Computed values

[DFT-PBE] BiVBr6, 2D sheet, uniaxially strained by +2% along a shortest lattice vector: electron affinity = 5.74 eV
[DFT-PBE] AlAg (C2/m, No. 12), +1% biaxial strain in (100), no Poisson relaxation: average nearest-neighbor distance = 2.790 angstrom, shortest Ag–X distance (X in the first shell) = 2.790 angstrom, distance from silver to the furthest atom in its first coordination sphere = 3.036 angstrom
[PET-MAD-S 1.6 (machine-learned potential)] Ge9Sn (R3m, No. 160): formation energy per atom = 0.03 eV atom⁻¹
[PW91] Na3LiI4 (P-43m, No. 215): bulk modulus B = 12 GPa
[MACE-MPA-0 (machine-learned potential)] CuMnP (P-62m, No. 189) (remark: doubtful: it relaxed to a cell whose proportions differ from the given one's by over 8%): lowest zone-center optical phonon frequency (negative if imaginary) = 82.71 cm-1
[SevenNet-l3i5 (machine-learned potential)] PbGe3 (P3m1, No. 156): formation energy per atom = 0.16 eV atom⁻¹
[PBE0] RbLi3O2 (P-3m1): calculated smallest valence-to-conduction band gap at the same k-point = 3.970 eV
[EAM (force field)] TaAl3 (P4/mmm) (remark: doubtful: it relaxed to a cell whose proportions differ from the given one's by over 8%): mean atomic volume = 17.2 Å^3/atom; vs lab value: TaAl3 (I4/mmm): volume 15.75 Å³/atom (293 K, diffraction)
[DFT (LDA)] TiTa2Si6 (C222, No. 21): mean atomic volume = 13.9 Å^3/atom
[DFT-PBEsol] LuInSi2O7 (C2, No. 5) (remark: doubtful: it includes the strain energy of another functional's geometry): formation energy per atom = -2.74 eV atom⁻¹
[AM05] Pb2GaSbO6 (P4/mmm, No. 123): calculated electronic band gap = 0.68 eV
[DFT-PBEsol] InAl2N3 (Cmc21, No. 36), at the lattice parameters of YAl2N3: CBM effective mass = 0.23 m₀